Calculated properties

Formula	Symmetry	System	Theory	Average volume per atom [Å^3/atom]	measured
Zn4S3Se	P3m1, no. 156	-	r2SCAN+D3(BJ)-ATM	20.1	-
GaB2N2As	P3m1, no. 156	at 10 GPa	DFT-r2SCAN	9.9	-
HfSSe	R3m, no. 160	-	DFT (LDA)	21.8	-
Hf2ZrTiO8	P-42m	+1.2% biaxial strain in the (001) plane	PW91	11.2	-
B3N2As	P-6m2, no. 187	-	DFT (LDA)	11.8	-
B2 CoFe	Pm-3m	-	EAM (force field)	11.4	volume = 11.66 Å³/atom (diffraction)
η-Hf3N2	-	biaxial ε∥ = +2%, (0001) plane	rev-vdW-DF2	14.2	-
gray As	R-3m, no. 166	-	PBE+D3(BJ)	21.0	volume = 21.52 Å³/atom (299 K, diffraction)
MgSnO2	P21/m, no. 11	at 9 GPa	PBE+D3(BJ)	13.5	-
GaAlBAs3	P3m1	-	DFT-PBE	20.4	-
ZnHfO3	Cm, no. 8	-	DFT-PBE	12.8	-
GaAlN2	P2/m, no. 10	-	PET-OMAD-S (machine-learned potential)	8.9	-
CuBiOTe	P4/nmm, no. 129	-	DFT-PBE	20.1	-
pyrargyrite Ag3SbS3	R3c, no. 161	biaxial ε∥ = -0.8%, (0001) plane	DFT-PBEsol	21.2	unstrained Ag3SbS3 (R3c): volume = 21.94 Å³/atom (diffraction)
PbSnSTe	Pmm2	-3% biaxial strain in the (001) plane	DFT-r2SCAN	30.4	-
c-BN	-	at 4.5 GPa	DFT-r2SCAN	5.8	BN (F-43m) at ambient pressure: volume = 5.91 Å³/atom (diffraction)
KNa3In2Al2	P-4m2, no. 115	-0.5% [110] uniaxial strain	DFT-PBEsol	24.0	-
Ag4AsH	R-3m, no. 166	-	PET-MAD-S 1.6 (machine-learned potential)	15.9	-
B20 CoSi	-	-	DFT-PBE	10.9	-
Zr2TiPtSi4	Pm, no. 6	biaxial ε∥ = +1%, (100) plane	DFT-r2SCAN	16.3	-
CdZnO2	P-4m2, no. 115	-	DFT-PBE	14.6	-
Sn7C	Amm2, no. 38	-	PW91	30.9	-
SiO2	C2	-1.5% biaxial strain in the (001) plane	BKS (force field)	17.4	unstrained SiO2 (P3121): volume = 12.58 Å³/atom (diffraction)
Y3TaO7	C2221	+1.5% biaxial strain in the (001) plane	MACE-MPA-0 (machine-learned potential)	14.0	unstrained Y3TaO7 (C2221): volume = 13.17 Å³/atom (diffraction)